Computed values

## Be<sub>4</sub>TeSe<sub>3</sub> (space group P-43m, No. 215)
r²SCAN+rVV10 results
net magnetic moment: 0.00 μB per atom

## CoBO<sub>3</sub> (space group R-3c, No. 167)
r2SCAN results
bulk modulus: 243 GPa

## InCl (space group Cmcm)
r2SCAN results
volume: 29.5 Å³ per atom
experiment: InCl (P213): volume 29.56 Å³/atom (diffraction)

## Sr<sub>2</sub>LaBiAlO<sub>4</sub> (space group P4/nmm, No. 129)
PBEsol results
bulk modulus: 82 GPa

## Li<sub>2</sub>CN<sub>2</sub> (space group I4/mmm, No. 139)
HSE06, on the structure from r²SCAN results
electronic permittivity in HSE06: 2.61

## Al2SiO5 (space group Imm2)
r2SCAN results
density: 3.64 g/cm³
energy above competing phases: 31 meV/atom
cohesive energy: 6.42 eV/atom
experiment: Al2SiO5 (andalusite, Pnnm): density 3.144 g/cm³ (298 K)

## BaRe<sub>3</sub>N<sub>6</sub> (space group P-62m, No. 189)
r2SCAN results
volume: 14.1 Å³ per atom

## LiYMg8 (space group P3m1)
r2SCAN results
remark: the magnetic order is undecided
largest atomic moment: 0.10 μB
magnetisation: 0.01 T
size of the spin polarisation at Fermi level: 1 %

## SrPb4Se5 (space group I4/m), temperature: 600, bands: hse06, doping: 19
r²SCAN's bands fitted to HSE06's (with spin-orbit coupling) results
band gap of the bands used, in HSE06 with spin-orbit coupling, negative for an overlap: 1.02 eV

## PaGeTe (space group I4/mmm)
r²SCAN+rVV10 results
shear modulus: 55 GPa
Young's modulus: 138 GPa

## Ra<sub>4</sub>ZrTi<sub>2</sub>SnO<sub>12</sub> (space group R3m, No. 160)
HSE06 results
volume: 14.0 Å³ per atom

## cubic BAs (space group F-43m, No. 216)
an optimally tuned hybrid (PBE-based) results
tuned share of exact exchange at short range: 24.0 %
spread of the Wannier function that it's tuned on: 3.08 Å²

## Nd<sub>2</sub>Zn<sub>6</sub>SnGe<sub>2</sub> (space group Amm2, No. 38)
r2SCAN results
shear modulus: 50 GPa
Young's modulus: 124 GPa

## SrAlSi<sub>5</sub> (space group Pnma, No. 62), start: r²SCAN
G0W0@r²SCAN results
lifetime of electrons at 2 eV by G0W0: 14.3 fs
inelastic mean free path of electrons at 2 eV by G0W0: 5.4 nm
inelastic mean free path of electrons at 5 eV by G0W0: 1.1 nm

## FeCoP2 (space group P21/c)
r2SCAN results
volume: 11.2 Å³ per atom

## Si3F10 (space group P21)
r²SCAN with independent particles and HSE06's gap results
Abbe number: 53.0
electronic permittivity by independent particles: 1.67
limiting solar efficiency of a film 500 nm thick: 0.0 %
absorption coefficient at 589 nm: 0.00 per μm